Calculated properties

compound & space group & case & experiment & method & B$_{0}$ [GPa] \\
\hline
Ga$_{5}$PAs$_{4}$ & I$\bar{4}$m2 & - & - & PET-MAD-S 1.6 (machine-learned potential) & 65 \\
LiInS2 & R3m & - & - & PET-OMat-S (machine-learned potential) & 32 \\
SnSi$_{4}$C$_{5}$ & Imm2 & - & - & PET-OMAD-S (machine-learned potential) & 193 \\
Pb$_{2}$ZnSeTe$_{2}$ & P$\bar{3}$m1 & - & - & DFT (PBE) & 45 \\
TiMo$_{2}$SiC$_{4}$ & P3m1 & P3m1 chemical order, 30% hetero-pairs & - & SevenNet-l3i5 (machine-learned potential) & 189 \\
Heusler Co$_{2}$MnSb & Fm$\bar{3}$m & - & - & MACE-MPA-0 (machine-learned potential) & 165 \\
InB3N4 & P-43m & - & - & r²SCAN+D4 & 283 \\
Ti$_{2}$CN & P4/mmm & lattice parameters set to Zr$_{2}$CN values & - & SevenNet-0 (machine-learned potential) & 86 \\
Au$_{10}$CdSn & C2 & - & - & SevenNet-l3i5 (machine-learned potential) & 112 \\
WRu$_{3}$O$_{8}$ & Cmmm & - & - & MACE-MPA-0 (machine-learned potential) & 217 \\
HfNiSi2 & P4/mmm & - & - & MACE-MPA-0 (machine-learned potential) & 175 \\
InGa$_{3}$Sb$_{4}$ & R3m & - & - & PET-OMat-S (machine-learned potential) & 40 \\
GaIn5P3As3 & P3m1 & - & - & DFT (PBEsol) & 62 \\
bismuth(III) sulfide & R$\bar{3}$m & - & Bi2S3 (Pnma): bulk modulus 38.9 GPa (powder, pressure-volume equation of state) & PET-OMat-S+D3(BJ) (machine-learned potential) & 36 \\
Sc$_{2}$CS & P3m1 & - & - & DFT (PBEsol) & 83 \\
Mg$_{2}$TiSiO$_{6}$ & R3 & - & - & rigid-ion Morse (force field) & 177 \\
Mg2AsBr & R3m & - & - & MACE-MPA-0 (machine-learned potential) & 30 \\
Ni$_{4}$AgCuSn$_{2}$ & P4/mmm & - & - & DFT (PBEsol) & 164 \\
Hf$_{5}$Al$_{2}$C$_{3}$ & R$\bar{3}$m & - & - & SevenNet-0 (machine-learned potential) & 147 \\
gamma-titanium aluminide & - & - & TiAl (γ, P4/mmm): bulk modulus 110 GPa (298 K) & EAM (force field) & 70 \\
BaSnO$_{2}$ & P4mm & - & - & rVV10 & 53 \\
Sc$_{2}$Ge$_{2}$S$_{5}$ & P$\bar{3}$m1 & - & - & DFT (LDA) & 54 \\
HgCd3S3Se & P3m1 & - & - & MACE-MPA-0 (machine-learned potential) & 47 \\
Mg2LiPd3In2 & P-4m2 & - & - & MACE-MPA-0 (machine-learned potential) & 81 \\